PBEsol run on D019 Mn3Sn finished: density of states within about 0.4 eV of the Fermi level = 1.248 states/eV per atom, spin polarisation near the Fermi level = 31.69 %, largest spin moment on one atom = 1.649 μB; vs experiment: ordered moment = 3 μB (hexagonal, AB-stacked breathing kagome, for Mn, neutron diffraction)
vdW-DF3-opt2 run on D022 MoNi3 [I4/mmm] finished: density of states within about 0.2 eV of the Fermi level = 0.762 states/eV per atom, mean Fermi velocity = 3.082 10⁵ m/s
PBEsol run on trigonal Zr3NiCu2Al3 [P31m], Fe_Cu, substitution level 1/6 finished: density of states within about 0.4 eV of the Fermi level = 0.622 states/eV per atom
HSE06 run on Pd8AgZn2 [Immm], (001) surface, 11.9 Å film (remark: doubtful: it includes the strain energy of another functional's geometry) finished: surface energy = 1.5 J/m²